DFT results

Compound	Symmetry	System	Functional	Remark	Volume [Å^3/atom]	expt.
intermetallic LaHg2	P6/mmm, no. 191	-	DFT (LDA)	-	25	volume = 25.83 Å³/atom (diffraction)
ordered Ge0.5Si0.5O2	C2, no. 5	pressurized to 3 GPa	MACE-MPA-0 (machine-learned potential)	-	15	-
lithium silver selenide (LiAgSe)	P4/nmm, no. 129	biaxially strained by -1% in the (001) plane	PBE+D3(BJ)	-	17	-
intermetallic TiTaAl2	Pmmm, no. 47	-	DFT (PBEsol)	-	16	-
intermetallic La5In3	P6_3/mcm, no. 193	-	DFT (r2SCAN)	-	35	-
calcium chromium molybdenum oxide (Ca2CrMoO8)	I-4m2, no. 119	-	DFT (PBE)	doubtful	15	-
CaZnAsF	P-6m2, no. 187	pressurized to 6 GPa	PET-MAD-S 1.6 (machine-learned potential)	-	22	-
InLiO	P4/mmm	at 7.5 GPa	PW91	-	13	-
InGaNAs	P3m1, no. 156	-	DFT (LDA)	-	19	-
PtS	P42/mmc	-	DFT (r2SCAN)	-	19	volume = 18.36 Å³/atom (diffraction)
Pb4P2S5Te2	R-3m, no. 166	-	r2SCAN+rVV10	-	25	-
sodium magnesium arsenide (NaMgAs)	P4/nmm, no. 129	-0.5% uniaxial deformation along [100]	DFT (PBEsol)	-	23	unstrained NaMgAs (P4/nmm): volume = 23.18 Å³/atom (diffraction)
magnesium antimonide (Mg3Sb2)	P-3m1, no. 164	-	DFT (r2SCAN)	-	26	volume = 26.18 Å³/atom (diffraction)
ScGe2SbTe5	P3m1	+3% biaxial strain in the (0001) plane	rev-vdW-DF2	-	30	-
Ag2PbGeSe4	I-4, no. 82	-	PET-OMat-S (machine-learned potential)	-	30	-
magnesium cadmium zinc oxide (Mg2CdZn3O6)	Cm, no. 8	biaxially strained by -0.5% in the (001) plane	MACE-MPA-0 (machine-learned potential)	-	13	-
ordered Hf0.5Zr0.5O2	I4_1/a, no. 88	-	PET-OMAD-S (machine-learned potential)	-	11	-
Bi3Te2Se	P3m1, no. 156	biaxially strained by -2.4% in the (0001) plane	PBE+D3(BJ)	-	31	-
intermetallic CaCdPb	P-62m, no. 189	-	MACE-MPA-0 (machine-learned potential)	-	28	-
ordered Hf0.5Zr0.5N	P-6m2, no. 187	-0.5% uniaxial deformation along [1-100]	DFT (PBE)	-	12	-
MgZn2S2Se	Imm2, no. 44	-	PET-MAD-S 1.6 (machine-learned potential)	-	22	-
intermetallic Fe3Pt2	P4/mmm, no. 123	without spin polarization	DFT (PBEsol)	-	12	-
MnFe2	P-3m1	-	PET-OMat-S (machine-learned potential)	-	11	-
Ga5Al3P4As4	Cm, no. 8	-	GFN1-xTB (tight binding)	-	22	-